Calculated properties

Q: What does r2SCAN meta-GGA give for Li4Mn3H2S6 in C2?
A: The largest atom-resolved magnetic moment is 4.20 μ_B, the volume magnetization μ0M is 0.21 T and the energy of the lowest non-ferromagnetic order relative to the ferromagnetic state is -335 meV per magnetic atom.

In the lab, PdF3 (LiSbF6 type, R-3) shows a saturation moment per atom of 0.225 μB (4.2 K, magnetization vs 1/H).
Q: What does r2SCAN meta-GGA give for palladium trifluoride (PdF3) in R-3c, no. 167?
A: The total magnetic moment per atom is 0.25 Bohr magnetons per atom.

Task: estimate the a learned potential, Reuss's bound at 300 K, on a structure that the potential relaxed and DFT didn't result for Zr3In in Pm-3m, no. 221.
Answer: MLFF Reuss bound on the bulk modulus at room temperature 101.8 GPa

Task: estimate the r2SCAN meta-GGA result for NaSb3O8 in I222, no. 23.
Answer: formation energy -1.49 eV per atom

Q: What does PBEsol+U+V give for iron antimonate (FeSbO4) in I4_1md, no. 109 (element: Fe)?
A: The average U value from linear response theory is 6.35 eV, the average metal–ligand intersite Hubbard V from linear response is 1.16 eV and the d-orbital contribution to the valence band maximum from PBEsol+U+V is 11 %.

Task: estimate the r2SCAN meta-GGA result for Cr2IrB2 in Cmmm, no. 65.
Answer: calculated Eg 0.00 eV

Q: What does HSE06 hybrid DFT give for Li5CuO4 in C2/m, no. 12?
A: The calculated Eg is 1.48 eV.

Q: What does the Hubbard-I limit (on PBEsol, with multiplets scaled to measurement) give for Gd2InGe2 in P4/mbm, no. 127?
A: The valence of the f ion in the Hubbard-I limit is 3 and the valence-band-to-f charge-transfer energy in the Hubbard-I approximation is 4.6 eV.

Task: estimate the r2SCAN meta-GGA result for LaMn2N2 in I4/mmm, no. 139.
Answer: density 7.01 g cm⁻³, energy relative to competing phases 255 meV/atom, E_coh 4.66 eV per atom and total density of states (TDOS) at EF 0.46 per eV per atom

Q: What does r²SCAN+U give for Sr2NiSbO6 in I4/m, no. 87?
A: The largest atom-resolved magnetic moment is 1.15 μ_B, the volume magnetization μ0M is 0.10 T and the energy of the lowest non-ferromagnetic order relative to the ferromagnetic state is 10.2 meV per magnetic atom.

Experimentally, Cs2S (Pnma) has a formation enthalpy of -1.18 eV/atom.
Q: What does r2SCAN meta-GGA give for cesium sulfide (Cs2S) in Pbca, no. 61?
A: The formation energy is -1.19 eV per atom.

Experimentally, Ca2(CO3)F2 (Pbcn) has a volume of 11.82 Å³/atom (diffraction).
Task: estimate the GGA-PBE result for Ca2(CO3)F2 in Ama2, no. 40.
Answer: atomic volume 13.2 Å^3/atom